How well do first-principles methods describe Mn2AlB2 MAB phase?

### Shear modulus
| source | value | notes |
|---|---|---|
| measured | 102 GPa | with 9 to 12 vol% of impurity phases, at 300 K, by resonant ultrasound spectroscopy, on a polycrystal |
| PBEsol | 168 GPa | calculated |

### Band gap
| source | value | notes |
|---|---|---|
| measured | 0 eV | metallic, no gap |
| LDA (VWN) | 0.00 eV | calculated |
| optB88-vdW | 0.00 eV | calculated |
| LDA | 0.00 eV | calculated |
| AM05 | 0.00 eV | calculated |
| SCAN | 0.00 eV | calculated |
| PBEsol+SOC | 0.00 eV | calculated |
| HISS | 0.00 eV | calculated |
| optB88-vdW+SOC | 0.00 eV | calculated |
| HSE06 | 0.00 eV | calculated |
| MS2 | 0.00 eV | calculated |
| PBE | 0.00 eV | calculated |
| r2SCAN-L | 0.00 eV | calculated |
| rev-vdW-DF2 | 0.00 eV | calculated |
| PBEsol | 0.00 eV | calculated |

### Volume
| source | value | notes |
|---|---|---|
| measured | 9.35 Å³/atom | diffraction |
| CHGNet 0.3.0 (machine-learned potential) | 9.261 Å³/atom | calculated |
| PBEsol | 8.833 Å³/atom | calculated |
| r2SCAN+rVV10 | 8.865 Å³/atom | calculated |
| PET-OMat-S (machine-learned potential) | 9.043 Å³/atom | calculated |
| optPBE-vdW | 9.107 Å³/atom | calculated |
| HSE06 | 8.792 Å³/atom | calculated |
| PBE | 9.065 Å³/atom | calculated |
| rev-vdW-DF2 | 9.01 Å³/atom | calculated |
| r2SCAN | 8.908 Å³/atom | calculated |
| SevenNet-0 (machine-learned potential) | 9.103 Å³/atom | calculated |
| SevenNet-l3i5 (machine-learned potential) | 9.095 Å³/atom | calculated |
| BEEF-vdW | 9.061 Å³/atom | calculated |
| HSEsol | 8.639 Å³/atom | calculated |
| MACE-MPA-0 (machine-learned potential) | 9.041 Å³/atom | calculated |